Calculated properties

ZrHfO4 (space group P-4m2)
functional: HSE06
calculated smallest valence-to-conduction band gap at the same k-point: 6.060 eV

AgAlS2 (space group P3m1), -1% uniaxial strain along [1-100]
functional: r2SCAN
conduction-band effective mass: 0.23 m_e

tetragonal Be$_{12}$Ta (space group I4/mmm)
functional: PBEsol
electronic DOS in a window of about ±0.4 eV centered on the Fermi energy: 0.184 states/eV per atom

orthorhombic W$_{3}$MoTe$_{8}$ (space group Pmm2), +1.5% biaxial strain in the (010) plane
functional: rev-vdW-DF2
longest Mo–X distance (X = first-shell neighbor): 2.745 Å
lattice strain Δd/d$_{0}$ of the (010) planes: -0.762 %

trigonal Se (space group P3221), +2% biaxial strain in the (0001) plane
functional: PBE+D3(BJ)
strain energy per atom: 1.525 meV/atom
mean in-plane stress (negative in compression): 0.537 GPa

hexagonal Mn$_{3}$Co$_{3}$AsSbP (space group P-6), at 7.5 GPa
functional: PBE
volume change: -4.339 %

cubic YLu$_{3}$Ni$_{4}$Sb$_{4}$ (space group P-43m), at 12 GPa
functional: HSE03
calculated bandgap: 0.3 eV

hexagonal Zr$_{2}$Ni$_{12}$P$_{7}$ (space group P-6)
functional: PBE
lattice parameter along the a axis: 8.988 Å
c: 3.588 Å
lab value: a = 8.994, c = 3.575 Å (diffraction)

SbPO5 (space group Cc)
functional: PBE
conduction-band effective mass: 0.70 m_e

NaLiVNbS6 (space group R3)
functional: MACE-MPA-0 (machine-learned potential)
lowest ω$_{opt}$(Γ) (< 0 if imaginary): 63.91 1/cm

CoGaAl2O6 (space group R3)
functional: r2SCAN
magnetization M: 0.0 μB per atom

orthorhombic PbSnO$_{3}$ (lead metastannate) (space group Cmcm), on the lattice of PbGeO3
functional: PBE+D3(BJ)
lowest ω$_{opt}$(Γ) (< 0 if imaginary): 54.43 1/cm

cubic calcium metastannate
functional: HSE06@PBE
calculated bandgap: 3.1 eV
lab value: CaSnO3 (Pnma): optical gap = 4.44 eV (at an unstated temperature)

cubic AgAu$_{2}$Ga (space group F-43m)
functional: RPBE
enthalpy of formation: -0.1 eV atom⁻¹

double perovskite Ba$_{2}$LiOsO$_{6}$
functional: PBE
magnetization M: 0.1 μB per atom

SnSeTe, 2D form
functional: PBEsol
electronic DOS in a window of about ±0.2 eV centered on the Fermi energy: 0.401 states/eV per atom